First-principles data

LDA gives α-iron a net magnetic moment μ of 2.02 μ_B/atom. Experiment gives it a saturation moment per atom of 2.2 μB (bcc).

HISS gives LaCoGe (P4/nmm) (collinear AFM, moments changing sign from one (100) plane to the next) a net magnetic moment μ of 0.04 μ_B/atom.

HSE12 gives MnRhCoSi (F-43m) (-1% (001) biaxial strain) a net magnetic moment μ of 1.28 μ_B/atom.

r²SCAN predicts that inverse Heusler Fe2CoGe (+2% uniaxial deformation along [001], cell otherwise fixed) has a net magnetic moment μ of 1.49 μ_B/atom. As measured, unstrained Fe2CoGe (F-43m) has a saturation moment per atom of 1.25 μB (polycrystal, 5 K, SQUID magnetometry at 5 T).